Calculations on a (101)-oriented film of NbIr (approximately 9 Å thick, with Ta on the outermost Nb sites) with HSE06 yield a calculated band-gap energy of 0.0 eV.

Calculations on rutile vanadium dioxide (space group P4_2/mnm) with HSE06 yield a spin polarization P close to the Fermi level of 99.92 % and a maximum atom-resolved spin moment of 0.893 μ_B.

With PET-OMat-S (machine-learned potential), we obtain for TaTi5 (space group P6/mmm) a B0 of 121 GPa.

With AM05, we obtain for a neutral vacant Nb site (Va_Nb) in NbNi2 (space group I4/mmm) (Ni-rich environment, 27 atoms per supercell) (remark: doubtful: it includes the strain energy of another functional's geometry) an energy of formation of 2.8 eV.

Calculations on an ultrathin sheet of tungstenite (tungsten disulfide) (space group P6_3/mmc) (2-layer-thick film) with rev-vdW-DF2 yield an ionization potential of 5.6 eV. When WS2 (R3m) is measured, the ionisation energy is 5.74 eV (film, 1 layer).

With PBEsol, we obtain for neutral Pd on the Ti site (Pd_Ti) in ScTiPd6 (space group P4/mmm) (32-atom host supercell) (remark: doubtful) an electronic density of states near the Fermi level (within about 0.4 eV) of 0.768 states/eV per atom.

Calculations on MgLaCu (space group P-62m) with HSE06 yield an electronic density of states near the Fermi level (within about 0.4 eV) of 0.743 states/eV per atom.

With HSE06, we obtain for the (11-20) face of CoPt2Pd (space group R-3m) (8.1-Å-thick slab) a total magnetic moment per atom of 0.9 μB per atom.

Calculations on V8W (space group I4/mmm) with WC yield an electronic density of states near the Fermi level (within about 0.4 eV) of 1.467 states/eV per atom.

With LDA, we obtain for the (110) face of CrAl4 (space group I4/m) (9.1-Å-thick slab) a calculated band-gap energy of 0.0 eV.

Calculations on Ta5NbW6 (space group Immm) with r²SCAN yield a calculated band-gap energy of 0.0 eV.

Calculations on NbVSn2S6Se2 (space group Cm) with PET-OMat-S (machine-learned potential) yield an enthalpy of formation of -0.6 eV atom⁻¹.

With SevenNet-l3i5 (machine-learned potential), we obtain for Lu2Cu2Co2AsP3 (space group C2) a mean atomic volume of 15 A^3/atom.

With HSE06, we obtain for a neutral vacant Ru site (Va_Ru) in RuFeTe4 (space group P2/m) (24-atom host supercell) a calculated largest gap near EF of 0.601 eV and a calculated electronic gap between occupied and empty levels of 0.000 eV.

Calculations on the (100) face of NaAgIn2Te4 (space group I-42m) (16.0-Å-thick slab) with r2SCAN+rVV10 yield an ionization potential of 4.9 eV.

With r²SCAN, we obtain for Te on the Sb site (Te_Sb) in Cs2AuSb (space group Cmcm) (site fraction 1/8) a substitutional energy of 0.0 eV.

With EAM (force field), we obtain for Ta4CoNiAl6 (space group P2/m) (remark: doubtful: it relaxed to a cell whose proportions differ from the given one's by over 8%) a mean atomic volume of 16 A^3/atom.

With r²SCAN, we obtain for Pd on the Ni site (Pd_Ni) in CoPt9Ni2 (space group P4/mmm) (site fraction 1/8) a substitutional energy of 0.1 eV.

With r²SCAN, we obtain for Y2MnPt3Si4 (space group P-4m2) an electronic density of states near the Fermi level (within about 0.4 eV) of 0.495 states/eV per atom.

With PBEsol, we obtain for CrTi2Ge2 (space group P4/mbm) an electronic density of states near the Fermi level (within about 0.4 eV) of 0.603 states/eV per atom.

Calculations on Se on the Br site (Se_Br) (site 1 of 2) in ordered LiBr0.5I0.5 (space group Cm) (site fraction 1/12) with HSE06 yield a calculated largest gap near EF of 3.389 eV, a calculated electronic gap between occupied and empty levels of 1.656 eV, a total magnetization of the cell of 1 μ_B and a maximum atom-resolved spin moment of 0.575 μ_B.

With r2SCAN-L, we obtain for an ultrathin sheet of SnH2F2 (space group P2_1) (2-layer-thick film) an ionization potential of 6.0 eV.

With LDA, we obtain for GaAlS3 (space group R3c) a C33 of 180.6 GPa, a C44 of 38.95 GPa, a largest normal-mode wavenumber at the simulation cell's Brillouin-zone center of 402.2 cm^-1, an isotropic Poisson ratio (VRH) of 0.301, a polycrystalline longitudinal sound velocity of 6.691 km s⁻¹ and an isotropic aggregate VS of 3.570 km s⁻¹.

With r2SCAN+SOC, we obtain for Ag on the Mg site (Ag_Mg) in MgTi3C (space group Pm-3m) (site fraction 1/7) an electronic density of states near the Fermi level (within about 0.4 eV) of 0.582 states/eV per atom.

Calculations on neutral Ni on the Zn site (Ni_Zn) (site 3 of 3) in Ni4AuZn3 (space group Pmma) (32-atom host supercell) with vdW-DF-cx yield an electronic density of states near the Fermi level (within about 0.4 eV) of 0.797 states/eV per atom.

Calculations on alpha-Ga2O3 (space group R-3c) with SCAN+rVV10 yield a calculated largest gap near EF of 3.416 eV and a calculated electronic gap between occupied and empty levels of 3.416 eV. When it is measured, the band gap is 5.1 eV (α, corundum).

With r2SCAN+rVV10, we obtain for CuGaOS (space group P2_1/c) a conduction-band effective mass of 0.18 m₀.

With PBEsol, we obtain for neutral Fe on the Co site (Fe_Co) (site 2 of 2) in Fe4Co3Ni (space group R-3m) (vs. pure elements, 32 atoms/cell) an energy of formation of 0.0 eV.

With r²SCAN, we obtain for the (101) surface of MgGa2Te4 (space group I-42m) (21.4 Å film) an ionization potential of 5.6 eV.

Calculations on stishovite (SiO2) (space group P42/mnm) with PBEsol yield a mean atomic volume of 8 A^3/atom. Measurements on it find a volume of 7.75 Å³/atom (diffraction).

Calculations on the (010) face of Ga3Al2P4Sb (space group Imm2) (4.0-Å-thick slab) with PBEsol yield an E_vac − E_CBM of 3.8 eV.

With r2SCAN+D3(BJ), we obtain for the neutral H interstitial (H_i) in NbMoS2Se2 (space group Pmm2) (24-atom host supercell) an electronic density of states near the Fermi level (within about 0.4 eV) of 0.350 states/eV per atom.